Computed values

In2Al4P5Sb in P3m1, +0.5% biaxial strain in the (10-10) plane
functional: DFT-HSE06
theoretical smallest direct gap: 1.258 eV
elastic strain energy: 0.556 meV/atom
⟨σ∥⟩ (tension positive): 0.757 GPa

monoclinic W₂TiS₅Te in No. 8, under biaxial strain of +1% in the (001) plane
functional: GFN1-xTB (tight binding)
remark: doubtful: it relaxed to a cell whose proportions differ from the given one's by over 8%
atomic volume: 17 Å³ per atom

rhombohedral SrPbH₆ in No. 148
functional: DFT (LDA)
remark: doubtful
theoretical band gap: 0.0 eV

Al4PAsBiSb in Pm
functional: r2SCAN0
theoretical smallest direct gap: 1.592 eV

trigonal NbMn₈Ru₃ in No. 156
functional: DFT-r2SCAN
formation energy from the elements: 0.2 eV/atom

rhombohedral CaPdCl₆ in No. 166, at the lattice parameters of SrPdCl₆
functional: HSE06+D3
remark: doubtful: it relaxed to a cell whose proportions differ from the given one's by over 8%
theoretical smallest direct gap: 2.062 eV

orthorhombic MgSn₃Zn₂O₆ in No. 35
functional: rev-vdW-DF2
electron effective mass m*: 0.67 mₑ

TiMo7 in Cmmm, -2% biaxial strain in the (100) plane
functional: EAM (force field)
elastic strain energy: 16.96 meV/atom
⟨σ∥⟩ (tension positive): -8.648 GPa

orthorhombic ScPt₂Sn in No. 63
functional: mBEEF
remark: doubtful
near-Fermi-level density of states (DOS, window half-width ≈ 0.2 eV): 0.373 states/eV per atom

Sb3Ga4P6As in R3m
functional: DFT-HSE06
theoretical band gap: 0.0 eV

hexagonal PtRe₂Se₂Te₄ in No. 187
functional: PET-OMat-S (machine-learned potential)
remark: doubtful: it includes the strain energy of another functional's geometry
formation energy from the elements: 0.1 eV/atom

anticotunnite Li₂O, at 16 gigapascals
functional: CHGNet 0.3.0 (machine-learned potential)
atomic volume: 7 Å³ per atom
measured: Li2O (Fm-3m) at ambient pressure: volume = 8.18 Å³/atom (diffraction)

NbSnSe₄, 2D sheet
functional: DFT (LDA)
near-Fermi-level density of states (DOS, window half-width ≈ 0.2 eV): 0.501 states/eV per atom

cubic Ba₂LaCoO₆ in No. 225, under biaxial strain of +2% in the (001) plane
functional: PET-OMat-S (machine-learned potential)
atomic volume: 15 Å³ per atom

rhombohedral Eu₃HgSTe₃ in No. 160, under biaxial strain of +2% in the (112̄0) plane
functional: DFT-PBEsol
magnetic moment: 2.6 Bohr magnetons per atom

NaScAs2O7 in C2
functional: DFT (LDA)
theoretical smallest direct gap: 3.786 eV

cubic C₁₂O₁₂Ru₄S₄ in No. 217
functional: r2SCAN+rVV10
atomic volume: 16 Å³ per atom

tetragonal ZrTiO₄ in No. 119
functional: DFT-HSE06
a-axis lattice constant: 3.882 Å
c: 10.17 Å
calculated density: 4.402 g/cm^3
avg. NN distance rNN: 1.977 Å
measured: ZrTiO4 (orthorhombic, Pbcn): density = 5.15 g/cm³ (theoretical density from unit cell)

orthorhombic TaCo₂B₄ in No. 71
functional: DFT-r2SCAN
formation energy from the elements: -0.5 eV/atom

triclinic SrCa₇Ni₄ in No. 1, under biaxial strain of +4.5% in the (100) plane
functional: DFT-HSE06
theoretical band gap: 0.0 eV

trigonal NbSn₂S₅Se in No. 156, ε = -2.25% along [112̄0], all other strain components zero
functional: DFT (LDA)
theoretical band gap: 0.0 eV

rhombohedral IrInF₆ in No. 166
functional: HISS
atomic volume: 20 Å³ per atom

Au4In2Sn in R-3m
functional: DFT-r2SCAN
near-Fermi-level density of states (DOS, window half-width ≈ 0.2 eV): 0.290 states/eV per atom

MnAu4Cd3 in I4/mmm, on the lattice of MnAu4Zn3
functional: WC
magnetic moment: 0.5 Bohr magnetons per atom